Computed values

formula  space group  expt.  method  cell volume per atom [Å³ per atom]
AlAsO4  I-4  AlAsO4 (P3121): volume = 13.61 Å³/atom (173 K, diffraction)  r2SCAN  16.3
CaCoSiN  P4/nmm  -  r2SCAN  13.9
Cs3SnTe3  C2/c  volume = 45.48 Å³/atom (223 K, diffraction)  r²SCAN+rVV10  45.7
ordered Mg0.5Cd0.5Se  P-4m2  -  r²SCAN+rVV10  27.2
Y3BiO7  Cmcm  -  r2SCAN  13.8
CuScS2  P3m1  volume = 18.40 Å³/atom (diffraction)  r2SCAN  18.1
NbMoB2  Amm2  -  r2SCAN  10.8
rock-salt MnSe  -  volume = 20.66 Å³/atom (diffraction)  r2SCAN  19.9
Sr3Co2O6  C2/c  -  r²SCAN+U  12.6
YAu8Al4  I4/mmm  -  r2SCAN  17.6
ZrIn  P4/mmm  -  r2SCAN  21.9
Zn5Se4S  R3m  -  HSE06+D3  21.6
BeRh2O4  Pnma  -  HSE06  9.5
UNiGe  Pnma  -  r2SCAN  17.9
ThNbSi3  P63/mmc  -  r2SCAN  18.9
LuNiO3  Pnma  LuNiO3 (P21/c): volume = 10.31 Å³/atom (diffraction)  r2SCAN  10.2
Zr2Te3S3  Pm  -  r²SCAN+rVV10  26.1
Li2Ni12Si7  P-6  -  r2SCAN  11.8
HoTiFe8Co3  Imm2  -  r2SCAN  13.1
Sc2SiSe  Cmcm  -  r²SCAN+rVV10  19.0
Heusler ScNi2Sn  Fm-3m  volume = 15.10 Å³/atom (diffraction)  r2SCAN  15.0
ScGa2  Imma  volume = 18.06 Å³/atom (diffraction)  r2SCAN  17.7
Mg2InCr3S8  R-3m  -  r2SCAN  19.7
In3Se2S2  C2/m  -  PBEsol  23.3